Simulation summary

zinc-blende AlAs (space group F-43m), -0.75% uniaxial strain along [111] by MACE-MPA-0 (machine-learned potential) -> lowest ω_opt(Γ) (< 0 if imaginary) 331.0 cm⁻¹
C4 Nb1 Si3 (space group P3m1) by PBEsol -> average DOS within approximately ±0.2 eV of the Fermi level 0.421 states/eV per atom
Ba1 Pb2 Se7 Zr1 (space group Imma), at 4.5 GPa by PBEsol -> longest Se–X distance (X = first-shell neighbor) 3.128 Å, volume strain ε_V -9.000 %
Hf3 Ru2 (space group P6₃/m) by PBE -> cell volume per atom 20 Å3/atom
Bi1 Mg1 Mn2 Sb1 (space group P3m1) by LDA -> magnetization M 0.1 μ_B/atom
In2 O3 (space group R3̄c), at 15 GPa by PBE+rVV10L+U -> calculated lowest direct band-gap energy E_dir 1.668 eV [experimental value: In2 O3 (Ia-3) at ambient pressure: band gap 2.95 eV (ceramic, diffuse reflectance)]
α-Zr, -3% biaxial strain in the (10-10) plane by PBE -> lowest ω_opt(Γ) (< 0 if imaginary) 65.54 cm⁻¹
MgZnO2 (space group P3m1), +3% biaxial strain in the (0001) plane, other dimensions held by PBE -> total (electronic + ionic) dielectric constant 9
ordered W₀.₅Mo₀.₅Se₂, nanosheet, +1% biaxial strain in its plane by PET-MAD-S 1.6 (machine-learned potential) (remark: without LO-TO splitting) -> maximum zone-center phonon frequency (no LO-TO splitting) 336 cm⁻¹
N3 Nb1 Ti2 (space group Immm) by LAK -> average DOS within approximately ±0.2 eV of the Fermi level 0.390 states/eV per atom
Bi1 Cu1 Ni1 Sn1 (space group P3m1) by PET-OMat-S (machine-learned potential) (remark: without LO-TO splitting) -> maximum zone-center phonon frequency (no LO-TO splitting) 222 cm⁻¹
ordered Sn₀.₅Ge₀.₅O₂ (space group P2₁/c), +0.75% biaxial strain in the (100) plane by PBE -> calculated energy gap 0.7 eV